cubic BaSrAuAg intermetallic (F4̄3m, cubic) by HISS (remark: without LO-TO splitting) -> highest optical phonon frequency at Γ 108 cm^-1
monoclinic TiSnTe₆ (titanium tin telluride) (Pm, monoclinic) by rVV10 (remark: without LO-TO splitting) -> highest optical phonon frequency at Γ 228 cm^-1
trigonal BaMgHg₂Al₂ intermetallic (P3̄m1, trigonal) by BEEF-vdW (remark: without LO-TO splitting) -> highest optical phonon frequency at Γ 228 cm^-1
monoclinic magnesium molybdate (C2/c, monoclinic) by rVV10 (remark: without LO-TO splitting) -> highest optical phonon frequency at Γ 887 cm^-1
rhombohedral HgBeZn₂S₄ (mercury beryllium zinc sulfide) (R3m, rhombohedral) by r²SCAN (remark: without LO-TO splitting) -> highest optical phonon frequency at Γ 597 cm^-1
tetragonal CsMg₄PAs₂ (P4/mmm, tetragonal), +2% biaxial strain in the (100) plane by GGA-PBEsol (remark: without LO-TO splitting) -> highest optical phonon frequency at Γ 312 cm^-1
orthorhombic TaAu intermetallic (Cmcm, orthorhombic), on the lattice of TaPt by PET-OMat-S (machine-learned potential) (remark: without LO-TO splitting) -> highest optical phonon frequency at Γ 193 cm^-1
ZrSn2O6 (P-31m), on the lattice of ZrGe2O6 by PET-OMAD-S (machine-learned potential) (remark: without LO-TO splitting) -> highest optical phonon frequency at Γ 880 cm^-1
trigonal TiCrSi₃C₅ (P3m1, trigonal) by HSE (remark: without LO-TO splitting) -> highest optical phonon frequency at Γ 850 cm^-1
orthorhombic Ni₂Se (nickel selenide) (Cmcm, orthorhombic) by r²SCAN+rVV10 (remark: without LO-TO splitting) -> highest optical phonon frequency at Γ 305 cm^-1
rhombohedral Ga₂GeS (R3̄m, rhombohedral) by PET-OMat-S (machine-learned potential) (remark: without LO-TO splitting) -> highest optical phonon frequency at Γ 163 cm^-1
orthorhombic Ba₄Mg₂CuAuSn₄ (Imm2, orthorhombic) by GGA-PBEsol (remark: without LO-TO splitting) -> highest optical phonon frequency at Γ 271 cm^-1
tetragonal Ba₄Ge₃O₁₀ (I4/mmm, tetragonal), -0.75% uniaxial strain along [110] by rigid-ion Morse (force field) (remark: without LO-TO splitting) -> highest optical phonon frequency at Γ 720 cm^-1
orthorhombic bismuth phosphate (Cmcm, orthorhombic), at 8 GPa by r²SCAN (remark: without LO-TO splitting) -> highest optical phonon frequency at Γ 1093 cm^-1 [lab value: BiPO4 (P21/c) at ambient pressure: highest zone-centre phonon 1076 cm⁻¹ (FTIR of powder)]
IrWO5 (I4mm) by PET-OMat-S (machine-learned potential) (remark: without LO-TO splitting) -> highest optical phonon frequency at Γ 941 cm^-1
orthorhombic Hg₂Be₃S₂Te₃ (Imm2, orthorhombic) by r²SCAN (remark: without LO-TO splitting) -> highest optical phonon frequency at Γ 521 cm^-1
hexagonal CsNaS (cesium sodium sulfide) (P6̄m2, hexagonal) by PET-OMAD-S (machine-learned potential) (remark: without LO-TO splitting) -> highest optical phonon frequency at Γ 243 cm^-1
InGeTe2 (R-3m), +1.5% biaxial strain in the (0001) plane by PET-OMAD-S (machine-learned potential) (remark: without LO-TO splitting) -> highest optical phonon frequency at Γ 145 cm^-1
trigonal In₄P₃Sb (P3m1, trigonal) by r²SCAN (remark: without LO-TO splitting) -> highest optical phonon frequency at Γ 324 cm^-1
rhombohedral HgMg₃S₃Se (R3m, rhombohedral) by GGA-PBEsol (remark: without LO-TO splitting) -> highest optical phonon frequency at Γ 378 cm^-1
orthorhombic Cu₂GeS₂Te (Imm2, orthorhombic), -2% uniaxial strain along [010] by r²SCAN (remark: without LO-TO splitting) -> highest optical phonon frequency at Γ 382 cm^-1
ZrGa2 (Cmcm) by MACE-MPA-0 (machine-learned potential) (remark: without LO-TO splitting) -> highest optical phonon frequency at Γ 229 cm^-1
hexagonal Ni₃In intermetallic (P6₃/mmc, hexagonal), +4.5% biaxial strain in the (11-20) plane by PET-OMat-S (machine-learned potential) (remark: without LO-TO splitting) -> highest optical phonon frequency at Γ 260 cm^-1
KGaSe2 (I4/mcm) by r²SCAN (remark: without LO-TO splitting) -> highest optical phonon frequency at Γ 276 cm^-1